Calculated properties

* distorted infinite-layer CaFeO2: r2SCAN+U OH adsorption free energy -0.60 eV, overpotential for the oxygen evolution reaction (OER) 1.49 V, ΔG(OH* → O*) 0.72 eV
* zinc blende InN: HSE volume 15.5 Å^3/atom; vs measured: InN (P63mc): volume = 15.39 Å³/atom (diffraction)